r2SCAN meta-GGA gives rhombohedral Ag3Mn3VSe8 in #166 a cell parameter a of 7.415 Å and a lattice constant c of 19.76 Å.
r2SCAN meta-GGA gives Ca_Mg in tetragonal MgYSn2 in #123 (1 of 8 replaced) a cell parameter a of 4.796 Å, a lattice constant c of 4.345 Å, a mean distance between the dopant and its 12 nearest neighbours of 3.363 Å and a volume change per atom of 1.305 %.
r2SCAN meta-GGA gives Ga_Zn (site 2 of 4) in monoclinic Mg2Zn4S5Se in #8 (1 of 12 replaced) a cell parameter a of 14.52 Å, a length of lattice vector b of 3.915 Å, a lattice constant c of 9.365 Å, a mean distance between the dopant and its 4 nearest neighbours of 2.511 Å and a volume change per atom of 1.225 %.
r2SCAN meta-GGA gives stannite CZTSe a cell parameter a of 5.695 Å and a lattice constant c of 11.41 Å. Measurements on it find a = 5.681, c = 11.34 Å (stannite, 300 K).
HSE06 hybrid DFT predicts that Cl_Br (3-fold site) in monoclinic Li2CaBr4 in #12 (1 of 20 replaced) has a cell parameter a of 13.91 Å, a length of lattice vector b of 4.298 Å, a lattice constant c of 7.066 Å, an avg. dopant–NN distance of 2.350 Å and a volume change per atom of -0.233 %.
r2SCAN meta-GGA predicts that Cu substituting for Ni in LiZrNiIn in F-43m (1 in 8) has a cell parameter a of 6.329 Å, a mean distance between the dopant and its 8 nearest neighbours of 2.767 Å and a volume change per atom of 0.732 %.
DFT (PBEsol) gives Pb2CdSn3S6 in P-1 a cell parameter a of 4.098 Å, a length of lattice vector b of 8.187 Å and a lattice constant c of 9.099 Å.
r2SCAN meta-GGA gives zinc-blende ZnS in #216 a cell parameter a of 5.385 Å. Experiment gives it a = 5.409 Å (zincblende, pure end member of linear composition fit).
r2SCAN meta-GGA gives D019 WIr3 a cell parameter a of 5.516 Å and a lattice constant c of 4.409 Å. Experimentally, it has a = 5.496, c = 4.39 Å (diffraction).
r2SCAN meta-GGA predicts that orthorhombic Ru2CoPtAl4 in #65 has a cell parameter a of 5.958 Å, a length of lattice vector b of 11.70 Å and a lattice constant c of 3.006 Å.
r2SCAN meta-GGA predicts that orthorhombic TiRhPdCu in #47 has a cell parameter a of 3.501 Å, a length of lattice vector b of 3.838 Å and a lattice constant c of 4.076 Å.
r2SCAN meta-GGA predicts that hexagonal RbZnP in #187 has a cell parameter a of 4.077 Å and a lattice constant c of 5.441 Å.
DFT (PBEsol) predicts that cubic PuCo2 in #227 (remark: doubtful) has a cell parameter a of 6.921 Å. When PuCo2 (Fd-3m) is measured, a = 7.075 Å (Cu2Mg type, X-ray diffraction).
DFT (PBEsol) gives monoclinic Nb3Ru5Co2Ag2 in #6 a cell parameter a of 5.464 Å, a length of lattice vector b of 3.802 Å and a lattice constant c of 8.588 Å.
r2SCAN meta-GGA predicts that Ir2Zn2B in P4/mbm has a cell parameter a of 5.677 Å and a lattice constant c of 4.131 Å.
r2SCAN meta-GGA predicts that Ag_Ta in β-ditantalum nitride (1 of 18 replaced) has a cell parameter a of 5.302 Å, a lattice constant c of 4.932 Å, a mean distance between the dopant and its 3 nearest neighbours of 2.402 Å and a volume change per atom of 0.729 %.
r2SCAN meta-GGA predicts that rhombohedral Sc2AsS in #166 has a cell parameter a of 3.782 Å and a lattice constant c of 18.53 Å.
DFT (PBEsol) gives MgPb3S4 in C2/m a cell parameter a of 6.957 Å, a length of lattice vector b of 4.032 Å and a lattice constant c of 27.00 Å.
r2SCAN+rVV10 predicts that Al_Si in rhombohedral silicon monotelluride in #166 (1 of 14 replaced) has a cell parameter a of 3.853 Å, a lattice constant c of 24.24 Å, a mean distance between the dopant and its 6 nearest neighbours of 2.735 Å and a volume change per atom of 0.880 %.
r2SCAN meta-GGA gives Sb substituting for Se (site 1 of 2) in Cd2HgSeTe2 in P3m1 (1 in 6) a cell parameter a of 4.546 Å, a lattice constant c of 22.42 Å, a mean distance between the dopant and its 4 nearest neighbours of 2.766 Å and a volume change per atom of 0.911 %.
HSE06 hybrid DFT predicts that rhombohedral indium oxide has a cell parameter a of 5.492 Å, a lattice constant c of 14.56 Å, a ρ_calc of 7.270 g cm⁻³, a mean nearest-neighbour (NN) spacing of 2.125 Å and a separation of the closest pair of atoms of 2.125 Å. As measured, it has a = 5.483, c = 14.493 Å (powder XRD) and a density of 7.31 g/cm³ (corundum type, calculated from cell).
r2SCAN meta-GGA gives In_Cd in orthorhombic K2CdSn in #63 (1 of 8 replaced) a cell parameter a of 10.90 Å, a length of lattice vector b of 8.695 Å, a lattice constant c of 6.366 Å, a mean distance between the dopant and its 2 nearest neighbours of 2.782 Å and a volume change per atom of -0.501 %.
r2SCAN meta-GGA predicts that rhombohedral HfAs in #160 has a cell parameter a of 3.732 Å and a lattice constant c of 19.68 Å.
DFT (PBEsol) gives a (100) slab of Au2Cu8Ge (thickness ≈ 13 Å, indices referred to the ordered cell) a cell parameter a of 4.507 Å, a length of lattice vector b of 5.196 Å, a mean nearest-neighbour (NN) spacing of 2.516 Å and an out-of-plane distance between the outermost atoms of 10.55 Å.